Ga₄TeSe₂S in #160 was studied in PBE+D3, where its average electron effective mass equals 0.11 m₀.
Within PET-OMAD-S (machine-learned potential), t-Te (-0.75% [112̄0] uniaxial strain) is found to have a strain-induced change in total energy of 0.255 meV per atom and a σ (uniaxial, tension positive) of -0.320 GPa.
SnZrSrBaO₆ in #216 (-1.5% [001] uniaxial strain) was studied in DFT-PBEsol, where its calculated energy band gap equals 4.4 eV.
MoW₃O₁₂ in #75 ([001] axis strained by +2%, remaining dimensions unchanged) was studied in PBE0@PBE, where its calculated smallest valence-to-conduction band gap at the same k-point equals 2.937 eV.
Within PET-OMat-S (machine-learned potential), cubic perovskite CdKF₃ is found to have a polycrystalline longitudinal sound velocity of 4.640 km/s, a transverse sound velocity vt of the polycrystalline aggregate of 2.327 km/s and an elastic Debye temperature θD of 297.4 K.
Within DFT-PBEsol, orthorhombic Ca₂Si in #62 (+1.8% [100]/[010] shear strain) is found to have a softest optical mode frequency at q = 0 (negative if unstable) of 94.05 cm⁻¹.
Within DFT (LDA), ZrHf₃S₅Se₃ in #6 is found to have a formation energy of -1.7 eV/atom.
Ti₃Hf in #187 (using the HfZr₃ cell parameters) was studied in DFT-PBEsol, where its density of states within about 0.2 eV of the Fermi energy equals 1.312 states/eV per atom and its avg. Fermi velocity vF equals 2.232 10⁵ m/s.
Within PET-MAD-S 1.6 (machine-learned potential), CsCl-type AuLi is found to have a relative energy E_rel (reference: P2/m structure) of -57.63 meV per atom.
Within DFT (r2SCAN), In₆N₅Sb in #8 (remark: doubtful) is found to have a density of states within about 0.4 eV of the Fermi energy of 0.081 states/eV per atom.
Within PET-MAD-S 1.6 (machine-learned potential), wurtzite BeTe (biaxial ε∥ = -0.75%, (0001) plane) is found to have a strain-induced change in total energy of 1.081 meV per atom and an average in-plane stress (tensile positive) of -1.031 GPa.
Al₃As₂Sb in #156 was studied in DFT (LDA), where its average electron effective mass equals 0.19 m₀.
HgMgSeTe in #156 was studied in MACE-MPA-0 (machine-learned potential) (remark: without LO-TO splitting), where its ω_max(Γ) equals 263 cm⁻¹.
ThPt2 in Fd-3m was studied in DFT (r2SCAN), where its formation energy equals -1.1 eV/atom.
Within rigid-ion Morse (force field), Mg3ZnSn2O8 in R-3m is found to have a mean atomic volume of 12 Å³ per atom.
Within DFT-PBEsol, WNaOH₃ in #2 (remark: doubtful: it includes the strain energy of another functional's geometry) is found to have a formation energy of -0.4 eV/atom.
Fe3Ge in Pm-3m (-0.5% uniaxial strain along [110]) was studied in DFT-PBEsol, where its density of states within about 0.2 eV of the Fermi energy equals 0.753 states/eV per atom, its avg. Fermi velocity vF equals 2.418 10⁵ m/s, its spin polarization near the Fermi level equals -62.47 %, its largest atomic spin magnetic moment equals 2.107 Bohr magnetons, its strain-induced change in total energy equals 0.213 meV per atom and its σ (uniaxial, tension positive) equals -1.031 GPa. In the lab, unstrained Fe3Ge (Pm-3m) shows an ordered moment of 2.2 μB (for Fe, by magnetisation measurements).
AgTi in #129 was studied in vdW-DF2 (remark: doubtful: it includes the strain energy of another functional's geometry), where its formation energy equals 0.1 eV/atom. Measurements on it find a formation enthalpy of -3.199 kJ/mol, or -0.01658 eV/atom (powder, direct synthesis calorimetry).
L11 CuPt (+2% biaxial strain parallel to (0001), zero out-of-plane strain) was studied in DFT (LDA) (remark: doubtful), where its strain-induced change in total energy equals 19.27 meV per atom.
Within DFT (r2SCAN), Zn₇MgS₆Se₂ in #156 (+3% biaxial strain parallel to (0001), zero out-of-plane strain) is found to have a harmonic mean of the directional hole effective masses of 0.463 m₀, a strain-induced change in total energy of 18.20 meV per atom and an average in-plane stress (tensile positive) of 4.536 GPa.
Zn₃CdO₄ in #115 was studied in DFT-PBEsol, where its mean atomic volume equals 13 Å³ per atom.
Pd₆PtFe in #123 (using the FePtNi₆ cell parameters) was studied in LAK, where its magnetic moment per atom equals 0.7 μB/atom.
Within HSE06@PBE, Cs₂Se₃ in #36 is found to have a calculated smallest valence-to-conduction band gap at the same k-point of 1.552 eV.
ZrBaO₃ in #221 (using the BaTiO₃ cell parameters) was studied in DFT-PBEsol, where its calculated energy band gap equals 3.3 eV. Experiment gives unstrained ZrBaO3 (cubic perovskite, Pm-3m) a band gap of 5.3 eV.